{"formula": "rhombohedral Ti2V3Mn", "sg": "No. 166", "xc": "DFT-PBEsol", "remark": "without LO-TO splitting", "highest zone-center phonon [cm⁻¹]": 388}
{"formula": "B4 magnesium selenide", "case": "uniaxial [1-100] strain of +2.25%", "xc": "PET-OMat-S+D3(BJ) (machine-learned potential)", "remark": "without LO-TO splitting", "highest zone-center phonon [cm⁻¹]": 292}
{"formula": "rhombohedral rubidium hexachlorozirconate", "sg": "No. 148", "case": "+2.4% biaxial strain parallel to (11-20)", "xc": "PET-MAD-S 1.6+D3(BJ) (machine-learned potential)", "remark": "without LO-TO splitting", "highest zone-center phonon [cm⁻¹]": 328}
{"formula": "monoclinic Pb2ZnO2Br2", "sg": "No. 12", "xc": "BEEF-vdW", "remark": "without LO-TO splitting", "highest zone-center phonon [cm⁻¹]": 551}
{"formula": "orthorhombic NbPt2", "sg": "No. 71", "case": "+1.5% shear deformation between [100] and [001]", "xc": "DFT-HSE06", "remark": "without LO-TO splitting", "highest zone-center phonon [cm⁻¹]": 200}
{"formula": "SiO2", "sg": "I-42d", "xc": "DFT-PBEsol", "remark": "without LO-TO splitting", "highest zone-center phonon [cm⁻¹]": 1102, "observed": "SiO2 (P42/mnm): highest zone-centre phonon 966.2 cm⁻¹ (Raman)"}
{"formula": "BaSr2Sb2", "sg": "P-3m1", "xc": "PBEsol+D3", "remark": "without LO-TO splitting", "highest zone-center phonon [cm⁻¹]": 136}
{"formula": "In3N2As", "sg": "P3m1", "xc": "DFT-r2SCAN", "remark": "without LO-TO splitting", "highest zone-center phonon [cm⁻¹]": 537}
{"formula": "SrAl2O4", "sg": "P6322", "xc": "MACE-MPA-0 (machine-learned potential)", "remark": "without LO-TO splitting", "highest zone-center phonon [cm⁻¹]": 1001}
{"formula": "monoclinic LiHgBr3", "sg": "No. 12", "case": "+0.5% biaxial strain parallel to (001)", "xc": "HSE06+D3(BJ)", "remark": "without LO-TO splitting", "highest zone-center phonon [cm⁻¹]": 291}
{"formula": "hexagonal Ba2CuZnGe2", "sg": "No. 187", "xc": "DFT-PBEsol", "remark": "without LO-TO splitting", "highest zone-center phonon [cm⁻¹]": 201}
{"formula": "trigonal CMo2", "sg": "No. 164", "xc": "MACE-MPA-0 (machine-learned potential)", "remark": "without LO-TO splitting", "highest zone-center phonon [cm⁻¹]": 463}